Calculated properties

Within PBEsol, CrGa [No. 4] (using the CrSn cell parameters) is found to have a net magnetic moment of 0.00 μB/atom.

Co2IrNb [No. 225] was studied in WC, where its net magnetic moment equals 0.53 μB/atom.

HfTa2Fe3 [P4/mmm] was studied in PBEsol, where its net magnetic moment equals 0.31 μB/atom.

Fe3NiS6 [No. 148] was studied in N12, where its net magnetic moment equals 0.16 μB/atom.

Within PBEsol, Co3Cu2Ho [No. 191] is found to have a net magnetic moment of 1.26 μB/atom.

Ga2Rh2U [No. 69] was studied in HSE06, where its net magnetic moment equals 0.00 μB/atom.

Within LDA, Co3Cu [P-6m2] (+1.6% biaxial strain in the (0001) plane, other dimensions held) is found to have a net magnetic moment of 1.15 μB/atom.

FeAu5Ag2 [I4/mmm] was studied in HSE06, where its net magnetic moment equals 0.45 μB/atom.

Within LDA, CaFe3O4 [No. 221] (parallel (FM) spin order) is found to have a net magnetic moment of 1.50 μB/atom.

When unstrained Fe2MnSi (Fm-3m) is measured, the saturation moment per atom is 0.575 μB (saturation magnetization). Within PBEsol, Fe2MnSi [No. 225] (under biaxial strain of +2% in the (001) plane) is found to have a net magnetic moment of 0.75 μB/atom.

Within LDA, MnSb4Se7 [C2/m] (spins 120° spiral) is found to have a net magnetic moment of 0.00 μB/atom.

Within HSE06, ClPrS [No. 129] is found to have a net magnetic moment of 0.67 μB/atom.

Within PBEsol+U, Mn3O4Sr [No. 65] is found to have a net magnetic moment of 1.68 μB/atom.

Co3MnNi2 [No. 38] was studied in HSE06, where its net magnetic moment equals 1.80 μB/atom.

Within MS0, Fe3NiO6 [No. 65] (-3% uniaxial strain parallel to [001]) is found to have a net magnetic moment of 0.54 μB/atom.

Within HSE06, Fe2Mn [No. 12] is found to have a net magnetic moment of 0.00 μB/atom.

Within WC, gamma-MnS [P63mc] (at 3 GPa) (remark: not the ground state; doubtful: differences from other cells or methods may come from unequal k-meshes, smearings or other settings) is found to have a net magnetic moment of 2.29 μB/atom.

NiPd2Sc [No. 123] (ferromagnetic configuration) was studied in WC, where its net magnetic moment equals 0.06 μB/atom.

CoFe6Ni [No. 65] (sheared by +2.25% between the [010] and [100] axes) was studied in PBEsol, where its net magnetic moment equals 2.06 μB/atom.

Fe3HoZn2 [No. 191] was studied in r²SCAN, where its net magnetic moment equals 1.79 μB/atom.

Co3Cu2Ni [No. 12] (using the Co3Cu2Al cell parameters) was studied in PBEsol, where its net magnetic moment equals 0.91 μB/atom.

CrI6KRb2 [No. 164] was studied in PBEsol+SOC, where its net magnetic moment equals 0.30 μB/atom.

Within r²SCAN, CuNi4Pt3 [No. 139] (at p = 10 GPa) is found to have a net magnetic moment of 0.50 μB/atom.

Al5CoCu4 [No. 123] was studied in r²SCAN, where its net magnetic moment equals 0.07 μB/atom.